| Crystal | Symmetry | Case | Method | Remark | Result | experimental value |
|---|---|---|---|---|---|---|
| SnSSe | P3m1 | +2.4% equibiaxial strain in (0001) | rev-vdW-DF2 | - | calculated band gap Eg 0.33 eV | SnSSe (alloy, P-3m1): band gap = 1.59 eV (nanostructure, diffuse reflectance) |
| InCuPI | I212121 | +1.5% [010]/[001] shear strain | revPBE | doubtful: the differences between the cells may be largely numerical noise or rounding | reciprocal of the direction-averaged inverse hole effective mass 0.227 m_0 | - |
| Pt6FeMn | Fm-3m | - | PW91 | - | magnetic moment per atom 1.08 μB/atom | - |
| Fe3Mn | P2/m | - | PBE | - | formation energy 0.05 eV/atom | - |
| ordered Al0.5Ga0.5Sb | P-4m2 | - | PET-OMAD-S (machine-learned potential) | - | volume 28.8 A^3/atom | - |
| SiO2 | P6222 | -2.4% biaxial strain in the (0001) plane | PBEsol | - | electron effective mass m* 0.52 m_0 | SiO2 (amorphous): electron mass = 0.5 m_e (film, tunnelling effective mass, thermally grown thin oxide, Fowler-Nordheim tunnelling) |
| Co13Y3C2 | P6/mmm | - | PBE | - | volume 12.6 A^3/atom | - |
| GaNaS2 | I4/mcm | - | PBEsol | - | Debye temperature from elastic constants 289.6 K | - |
| cubic CdTe | - | +0.75% equibiaxial strain in (001) | r2SCAN+D3(BJ) | - | volume 34.5 A^3/atom | unstrained CdTe (F-43m): volume = 34.01 Å³/atom (diffraction) |
| ordered HgSe0.5S0.5 | P-4m2 | - | PBEsol | - | elastic stiffness constant C44 20.37 GPa; ν (Hill average) 0.383; longitudinal acoustic velocity (polycrystalline average) 3.087 km/s; transverse elastic wave velocity in the polycrystal 1.345 km/s; Debye temperature from elastic constants 150.4 K | - |
| ordered Ba0.5Sr0.5TiO3 | Amm2 | +2.4% (001) biaxial strain, out-of-plane dimension fixed | rigid-ion Morse (force field) | doubtful; without LO-TO splitting | highest optical phonon frequency at Γ 676 cm⁻¹ | - |
| AlNi8Lu3 | P63/mmc | - | PBE | - | calculated gap between occupied and unoccupied bands at the sampled k-points (may overestimate the band gap, reported as 0 below 0.1 eV) 0.00 eV | - |